GeSb2S2Te2 (space group R3m, #160), +2% (0001) biaxial strain
functional: DFT (LDA)
min. optical phonon freq. at Γ (imag. as negative): 42.20 cm⁻¹

ZrSi5N8 (space group I-4, #82)
functional: PET-MAD-S 1.6 (machine-learned potential)
min. optical phonon freq. at Γ (imag. as negative): 89.22 cm⁻¹

CuInSn2 (space group P-6m2, #187)
functional: MACE-MPA-0 (machine-learned potential)
min. optical phonon freq. at Γ (imag. as negative): 41.65 cm⁻¹

Ti2NbMoC4 (space group R3m, #160)
functional: PET-OMat-S (machine-learned potential)
min. optical phonon freq. at Γ (imag. as negative): 82.27 cm⁻¹

scandium orthoaluminate (ScAlO3) (space group R3m, #160)
functional: DFT-PBEsol
min. optical phonon freq. at Γ (imag. as negative): 205.6 cm⁻¹

InGaSeTe (space group R3m, #160), +1.5% (0001) biaxial strain
functional: PET-OMAD-S+D3(BJ) (machine-learned potential)
min. optical phonon freq. at Γ (imag. as negative): 41.29 cm⁻¹

TlBi2 (space group P6/mmm, #191)
functional: MACE-MPA-0 (machine-learned potential)
min. optical phonon freq. at Γ (imag. as negative): 30.31 cm⁻¹

4H-ZnSe (space group P63mc)
functional: DFT-PBE
min. optical phonon freq. at Γ (imag. as negative): 44.30 cm⁻¹

AlCNi3 (space group Pm-3m, #221)
functional: MACE-MPA-0 (machine-learned potential)
min. optical phonon freq. at Γ (imag. as negative): 54.37 cm⁻¹

ordered Hg0.5Zn0.5S (space group P6_3mc, #186)
functional: DFT-PBEsol
min. optical phonon freq. at Γ (imag. as negative): 24.72 cm⁻¹

theta-TaN (space group P-6m2), -2.4% biaxial strain in the (0001) plane
functional: DFT-PBE
min. optical phonon freq. at Γ (imag. as negative): 541.4 cm⁻¹

zirconium orthogermanate (ZrGeO4) (space group P4/nbm, #125)
functional: DFT-PBEsol
min. optical phonon freq. at Γ (imag. as negative): 136.8 cm⁻¹

antiperovskite Sr3NSb (space group Pm-3m, #221)
functional: DFT-PBE
min. optical phonon freq. at Γ (imag. as negative): 73.90 cm⁻¹

VTiSi2 (space group Pmmm, #47)
functional: MACE-MPA-0 (machine-learned potential)
min. optical phonon freq. at Γ (imag. as negative): 115.3 cm⁻¹

rutile tin(IV) oxide, +1.5% (001) biaxial strain
functional: DFT-PBE
min. optical phonon freq. at Γ (imag. as negative): 120.9 cm⁻¹

B2 cobalt monoaluminide (space group Pm-3m, #221), +1% (110) biaxial strain
functional: DFT-PBE
min. optical phonon freq. at Γ (imag. as negative): 306.9 cm⁻¹

In3V2As3 (space group R32, #155)
functional: PET-OMat-S (machine-learned potential)
min. optical phonon freq. at Γ (imag. as negative): -39.28 cm⁻¹

In2Al2As3Bi (space group Pm, #6)
functional: DFT-PBEsol
min. optical phonon freq. at Γ (imag. as negative): 41.97 cm⁻¹

yttrium orthotantalate (YTaO4) (space group P-4m2, #115)
functional: DFT-PBEsol
min. optical phonon freq. at Γ (imag. as negative): -163.2 cm⁻¹
relative permittivity εr (electronic contribution, averaged over directions): 5.922
zero-frequency electronic refractive index (directional average): 2.433
double refraction (ne − no): -0.263

LaAlSi (space group I4_1md, #109), -1% (001) biaxial strain
functional: PET-OMat-S (machine-learned potential)
min. optical phonon freq. at Γ (imag. as negative): 106.4 cm⁻¹

KRbAu2 (space group Fm-3m), -2.4% biaxial strain in the (001) plane, other dimensions held
functional: DFT-PBE
min. optical phonon freq. at Γ (imag. as negative): 32.76 cm⁻¹

RuAl2 (space group I4/mmm, #139), -1% (001) biaxial strain
functional: DFT-PBE
min. optical phonon freq. at Γ (imag. as negative): 248.1 cm⁻¹

Cd3S2Se (space group I-4m2, #119)
functional: Stillinger-Weber (force field)
min. optical phonon freq. at Γ (imag. as negative): 95.49 cm⁻¹

CdZnTe2 (space group P3m1)
functional: PET-OMat-S+D3(BJ) (machine-learned potential)
min. optical phonon freq. at Γ (imag. as negative): 28.74 cm⁻¹

ordered AlP0.5Sb0.5 (space group R3m, #160), 2 GPa
functional: MACE-MPA-0 (machine-learned potential)
min. optical phonon freq. at Γ (imag. as negative): 75.46 cm⁻¹

TaWRh6 (space group P4/mmm, #123)
functional: DFT-PBE
min. optical phonon freq. at Γ (imag. as negative): 99.49 cm⁻¹

beta-tin elemental silicon, +2.4% uniaxial deformation along [110], cell otherwise fixed
functional: GFN1-xTB (tight binding)
min. optical phonon freq. at Γ (imag. as negative): 126.8 cm⁻¹

arsenic (As), two-dimensional (2D) nanosheet
functional: PET-OMat-S (machine-learned potential)
min. optical phonon freq. at Γ (imag. as negative): 236.0 cm⁻¹

wurtzite GaN (space group P63mc), +3% biaxial strain in the (11-20) plane, other dimensions held
functional: GFN1-xTB (tight binding)
min. optical phonon freq. at Γ (imag. as negative): 98.45 cm⁻¹

LaCeNiO4 (space group I4mm)
functional: PET-OMat-S (machine-learned potential)
remark: doubtful: it relaxed to a cell whose proportions differ from the given one's by over 8%
min. optical phonon freq. at Γ (imag. as negative): 38.92 cm⁻¹

ordered Sr0.5Ca0.5F2 (space group R-3m, #166), (0001) plane strained biaxially by +3%, remaining dimensions unchanged
functional: PET-OMAD-S (machine-learned potential)
min. optical phonon freq. at Γ (imag. as negative): 107.6 cm⁻¹

hexagonal La2O2S (space group P-3m1), +0.75% biaxial strain in the (0001) plane
functional: DFT-PBE
min. optical phonon freq. at Γ (imag. as negative): 99.26 cm⁻¹
relative permittivity εr (electronic contribution, averaged over directions): 5.214
measured: unstrained La2O2S (P-3m1): electronic permittivity = 4.67